At the DFT-LDA level, Cd1 O1 (Fm-3m, No. 225) shows an atomic volume of 12.6 Å³ per atom. When it is measured, the volume is 12.94 Å³/atom (diffraction).
At the SevenNet-l3i5 (machine-learned potential) level, ordered Sr0.5Ca0.5ZrO3 (I-42m, No. 121) (under uniaxial strain of +1% in the [001] direction) shows an atomic volume of 14.0 Å³ per atom.
According to PET-OMAD-S (machine-learned potential), ordered Cd0.5Zn0.5Te (R3m, No. 160) has an atomic volume of 31.1 Å³ per atom.
At the MACE-MPA-0 (machine-learned potential) level, Ir1 Ru4 (Cm, No. 8) (under uniaxial strain of +1.5% in the [010] direction) shows an atomic volume of 14.1 Å³ per atom.
At the MACE-MPA-0+D3(BJ) (machine-learned potential) level, Au1 Li3 O2 (R-3c, No. 167) shows an atomic volume of 11.2 Å³ per atom.
According to PET-OMAD-S (machine-learned potential), Al1 Ga1 In1 Sb3 (P1, No. 1) (Cm ordering) has an atomic volume of 30.7 Å³ per atom.
According to RPBE, B20 CoGe (P213, No. 198) has an atomic volume of 12.8 Å³ per atom.
According to revTPSS, Al1 Co1 Mo1 Ti1 (F-43m, No. 216) (remark: doubtful: the cell isn't fully relaxed) has an atomic volume of 13.9 Å³ per atom.
At the Stillinger-Weber (force field) level, ordered Zn0.5Hg0.5S0.5Se0.5 (Pmm2, No. 25) ((001) plane strained biaxially by -3%) shows an atomic volume of 23.3 Å³ per atom.
At the PET-OMat-S (machine-learned potential) level, Ge4 Pb1 Si4 Sn3 (Cm, No. 8) (under uniaxial strain of -1% in the [010] direction) shows an atomic volume of 26.6 Å³ per atom.
According to DFT-LDA, ZrTiN2 (P-6m2) (+0.75% biaxial strain in the (0001) plane) has an atomic volume of 10.4 Å³ per atom.
According to DFT (PBEsol), ordered PbHf0.5Ti0.5O3 (Pmm2, No. 25) has an atomic volume of 13.4 Å³ per atom.
According to PET-OMat-S (machine-learned potential), Ti4Pt3PdSi8 (Pm) has an atomic volume of 15.8 Å³ per atom.
According to r2SCAN+D3(BJ), ordered MoSSe0.5Te0.5 (P3m1, No. 156) has an atomic volume of 20.2 Å³ per atom.
According to DFT (PBE), Ga3 Pb5 (Pmmm, No. 47) has an atomic volume of 28.3 Å³ per atom.
According to GFN1-xTB (tight binding), 4H-SiC ((11-20) plane strained biaxially by +1.6%) has an atomic volume of 11.6 Å³ per atom. As measured, unstrained SiC (R3m) has a volume of 10.33 Å³/atom (diffraction).
According to r2SCAN+rVV10, HfPtS4 (P2/m) has an atomic volume of 20.6 Å³ per atom.
At the PET-OMAD-S (machine-learned potential) level, Fe (Fm-3m, No. 225) shows an atomic volume of 9.9 Å³ per atom. Experiment gives Fe (Im-3m) a volume of 11.64 Å³/atom (10 K, diffraction).
At the DFT (PBE) level, BaTiO3 (Amm2) (+3% uniaxial strain along [100]) shows an atomic volume of 13.4 Å³ per atom. As measured, unstrained BaTiO3 (Amm2) has a volume of 12.87 Å³/atom (diffraction).
According to r2SCAN meta-GGA, NiAs-type NiBi (P63/mmc, No. 194) (under uniaxial strain of -1% in the [0001] direction) has an atomic volume of 19.2 Å³ per atom.
According to SevenNet-l3i5+D3(BJ) (machine-learned potential), 3R-MoS2 ((0001) plane strained biaxially by -1.5%) has an atomic volume of 17.0 Å³ per atom. In experiments on unstrained MoS2 (R3m), the volume is 17.61 Å³/atom (diffraction).
At the PET-MAD-S 1.6+D3(BJ) (machine-learned potential) level, InGaS3 (Cm) (+1.5% biaxial strain in the (010) plane) shows an atomic volume of 21.5 Å³ per atom.
According to vdW-DF-C09, ordered CuCl0.5Br0.5 (P3m1, No. 156) has an atomic volume of 20.9 Å³ per atom.
At the vdW-DF-cx level, Cu3 Mg1 O4 (P-43m, No. 215) (4 GPa) (remark: doubtful) shows an atomic volume of 11.1 Å³ per atom.